DFT results

According to r2SCAN+rVV10, Tl₂HgTe₂ [Pbam, orthorhombic] has a K_0 of 18 GPa. According to r2SCAN+rVV10, CaAgAs [P6̄2m, hexagonal] has a calculated density of 5.86 g cm⁻³, a ΔE vs. competing phases of -45 meV atom⁻¹, a cohesive energy (E_coh) of 3.72 eV atom⁻¹ and a Fermi-level density of states of 0.00 per eV per atom. According to r2SCAN+U, FeGe₃O₈ [P2/m, monoclinic] has a ΔH_f of -1.73 eV atom⁻¹. At the r2SCAN+rVV10 level, Ag₂PbSe₃ [Cmc2₁, orthorhombic] shows a magnetic moment of 0.00 μB per atom. At the DFT (r2SCAN) level, La3CoO [P-3m1] shows a magnetic moment of 0.25 μB per atom. Measurements on ZrO2 (α, monoclinic, P21/c) find a formation enthalpy of -263.04 kcal/mol, or -3.8022 eV/atom (single crystal, 298.15 K). At the DFT-PBE level, zirconia [I4/m, tetragonal] shows a ΔH_f of -3.32 eV atom⁻¹. According to DFT (r2SCAN), K₂MnP [P4/nmm, tetragonal] has a magnetic moment of 0.00 μB per atom. At the r2SCAN+U level, NiReF6 [Pn-3] shows a magnetic moment of 0.12 μB per atom. According to r2SCAN+rVV10, ThCBr [C2/m] has a layer exfoliation energy of 15.0 meV/Å^2. According to DFT (r2SCAN), Fe₃Mo(SO₄)₆ [R3, rhombohedral] has a theoretical electronic band gap of 0.23 eV. According to DFT (r2SCAN), CuPF6 [R-3] has a ΔH_f of -2.36 eV atom⁻¹. According to DFT (r2SCAN), Na₅Fe₄O₈ [P1, triclinic] has a calculated density of 3.44 g cm⁻³, a ΔE vs. competing phases of 80 meV atom⁻¹ and a cohesive energy (E_coh) of 4.40 eV atom⁻¹. At the hybrid DFT (HSE06) level, Ag₂PdO₂ [Cmmm, orthorhombic] shows a ΔH_f of -0.23 eV atom⁻¹. According to r2SCAN+rVV10, CuZn(OH)₄ [P2₁, monoclinic] has a ΔH_f of -1.10 eV atom⁻¹. When CrN2 (P63/mmc) is measured, the bulk modulus is 286 GPa (in situ high-pressure X-ray diffraction). At the DFT-PBE level, chromium dinitride [P6₃/mmc, hexagonal] shows a K_0 of 319 GPa. Experiment gives MgTe (P63mc) a volume of 33.00 Å³/atom (diffraction). At the DFT-PBE level, MgTe [F-43m] shows a mean atomic volume of 34.5 Å³ per atom. According to hybrid DFT (HSE06), Cs₂SnS₂ [C2/m, monoclinic] has a theoretical minimum direct band gap of 2.52 eV. At the DFT (r2SCAN) level, CsCuPdF₆ [Imma, orthorhombic] shows a mean atomic volume of 16.1 Å³ per atom. According to r2SCAN+U, NaBaFeRhO6 [R3] has a calculated density of 5.71 g cm⁻³ and a ΔE vs. competing phases of 85 meV atom⁻¹. According to hybrid DFT (HSE06), LiBeGeO3 [P-1] has a theoretical electronic band gap of 5.51 eV. At the r2SCAN+D4 level, selenium monobromide [R3̄, rhombohedral] shows a magnetic moment of 0.00 μB per atom. At the DFT (r2SCAN) level, double perovskite La₂NiMoO₆ shows a ΔH_f of -2.75 eV atom⁻¹. At the hybrid DFT (HSE06) level, Cs₂Cd₇Te₈ [P1, triclinic] shows a theoretical minimum direct band gap of 1.81 eV. According to DFT-PBE, YCu₄AuS₄ [C2/c, monoclinic] has a ΔH_f of -0.61 eV atom⁻¹.